DFT results

Calculations on Sn3MgGe4Te8 [R3m] with r2SCAN+rVV10 yield a volume of 28.5 Å³ per atom. With r2SCAN, we obtain for Al8BeZn3O16 [P63mc] a volume of 9.2 Å³ per atom. Calculations on SnPd4As [Pnma] with r2SCAN yield a volume of 16.2 Å³ per atom. With r2SCAN, we obtain for A15 Mo3Si [Pm-3n] a volume of 14.6 Å³ per atom. Experiment gives it a volume of 14.64 Å³/atom (diffraction). Calculations on Mg2NaK3Ge2O8 [Pca21] with r2SCAN+rVV10 yield a volume of 14.5 Å³ per atom. With r2SCAN, we obtain for Ba2Sr2LaAl3Ta2O15 [R-3m] a volume of 12.0 Å³ per atom. Calculations on SeO2 [P42/mbc] with HSE06+D3 yield a volume of 14.4 Å³ per atom. Measurements on it find a volume of 14.75 Å³/atom (286 K, diffraction). With r2SCAN+U, we obtain for NiBi2O6 [Pbcn] a volume of 12.4 Å³ per atom. With HSE06, we obtain for Ga2MgGeN4 [I-42m] a volume of 11.5 Å³ per atom. With HSE06, we obtain for Ca2GeTeO7 [Imma] a volume of 11.7 Å³ per atom. With r2SCAN+rVV10, we obtain for Cs4Te3S3 [P1] a volume of 38.0 Å³ per atom. With r2SCAN+rVV10, we obtain for BiNaSe2 [C2/c] a volume of 26.4 Å³ per atom. Calculations on TlF [Cmcm] with rev-vdW-DF2 yield a volume of 23.1 Å³ per atom. As measured, TlF (Pma2) has a volume of 21.63 Å³/atom (diffraction). Calculations on Mn4Dy3CaB16 [Pm] with r2SCAN yield a volume of 9.6 Å³ per atom. Calculations on ScAgSe2 [R3m] with r2SCAN yield a volume of 23.8 Å³ per atom. With optB86b-vdW, we obtain for Na8CsBr [P4mm] a volume of 38.1 Å³ per atom.